SCAN+rVV10 run on YAuZnIn [F-43m] finished: mean atomic volume = 20 Å3/atom
SevenNet-l3i5 (machine-learned potential) run on LaNiGa [C2/m] finished: mean atomic volume = 20 Å3/atom [experiment: LaNiGa (P21/c): volume 20.64 Å³/atom (diffraction)]